First-principles data

Q: What does MS1 give for tin disulfide [Pnnm]?
A: The calculated smallest direct gap is 0.858 eV.
When SnS2 (CdI2 type (C6), P-3m1) is measured, the smallest direct gap is 2.88 eV (direct transition, optical absorption).

Task: estimate the DD-r²SCANH result for SnSe2 [C2221].
Answer: calculated smallest direct gap 2.160 eV
Measurements on SnSe2 (P-3m1) find a smallest direct gap of 1.62 eV (optical measurement).

Task: estimate the PBEsol0 result for MgCd2Se2Te [Cmc21] (cell parameters taken from MgZn2Se2Te).
Answer: calculated smallest direct gap 2.338 eV

Q: What does r2SCAN give for Li2O [Pnma] (-0.8% uniaxial strain along [100])?
A: The calculated smallest direct gap is 6.774 eV.

Task: estimate the HSE06 result for NaTe [C2/m].
Answer: calculated smallest direct gap 1.348 eV

Q: What does HSE06 give for InAl3As3P [P3m1]?
A: The calculated smallest direct gap is 1.813 eV.

Task: estimate the HSE06 result for half-Heusler HfPdSn (0.5 GPa).
Answer: calculated smallest direct gap 1.766 eV

Q: What does r2SCAN give for Cd2HgBe2Se5 [R3m]?
A: The calculated smallest direct gap is 0.909 eV.

Task: estimate the optB88-vdW result for CuAl3N2S2 [P-4m2].
Answer: calculated smallest direct gap 0.973 eV

Q: What does HSE06 give for K2BaCd2O4 [C2/m]?
A: The calculated smallest direct gap is 2.773 eV.

Q: What does GW (G₀W₀@r²SCAN) give for CsBr2 [C2/m]?
A: The calculated smallest direct gap is 4.044 eV.

Task: estimate the PBEsol+SOC result for CsAg3Se2 [P-3m1].
Answer: calculated smallest direct gap 2.034 eV